Simulation summary

CuY3Zn2 in P4/mmm was studied in DFT-HSE06, where its density of states within about 0.4 eV of the Fermi level equals 0.611 states/eV per atom. Within DFT-r2SCAN, a Ni-on-Pd substitution (site 3 of 3) in Pd5Pt3 in R-3m (1 of 20 replaced) (remark: doubtful: the cells may be in different spin or electronic states, so their differences needn't come from the stated change) is found to have a density of states within about 0.4 eV of the Fermi level of 1.306 states/eV per atom. Mg substituting for Ni in PdNiGe in P4/nmm (1 in 8) was studied in DFT-PBEsol, where its density of states within about 0.4 eV of the Fermi level equals 0.380 states/eV per atom. Within rVV10, a Pt-on-Ir substitution (site 2 of 2) in Ir3Ru in I4/mmm (1 of 24 replaced) is found to have a density of states within about 0.4 eV of the Fermi level of 0.922 states/eV per atom. A Rh-on-Ir substitution in IrPt3 in Pm-3m (1 of 8 replaced) was studied in vdW-DF3-opt1, where its density of states within about 0.4 eV of the Fermi level equals 1.442 states/eV per atom. A neutral Ge interstitial in Ge2La2Sc in P4/mbm (30-atom simulation cell) was studied in DFT-HSE06, where its density of states within about 0.4 eV of the Fermi level equals 0.462 states/eV per atom. B substituting for C (next to 3 Hf and 3 Ti) in Hf3TiC2S2 in P3m1 (1 in 8) was studied in r2SCAN+SOC, where its density of states within about 0.4 eV of the Fermi level equals 0.222 states/eV per atom. A neutral Ga vacancy (site 3 of 3) in Sc4PdGa3 in Pmm2 (32-atom cell) was studied in DFT-PBEsol, where its density of states within about 0.4 eV of the Fermi level equals 0.844 states/eV per atom. dititanium carbide (Ti2C) in Fd-3m was studied in DFT (LDA), where its density of states within about 0.4 eV of the Fermi level equals 0.546 states/eV per atom. Within r2SCAN+rVV10, a Ta-on-Zr substitution in Te8TiWZr2 in P-1 (1 of 6 replaced) is found to have a density of states within about 0.4 eV of the Fermi level of 0.472 states/eV per atom. In experiments on Fe3Sn (P63/mmc), the ordered moment is 2.27 μB (single crystal, for Fe, 2 K, SQUID saturation magnetisation per Fe). D019 Fe3Sn in P63/mmc was studied in MN15-L, where its density of states within about 0.4 eV of the Fermi level equals 0.562 states/eV per atom, its spin polarisation near the Fermi level equals -47.96 % and its largest spin moment on one atom equals 2.916 μB. Within rVV10, PtSe2Te2Zr in P3m1 is found to have a density of states within about 0.4 eV of the Fermi level of 0.384 states/eV per atom.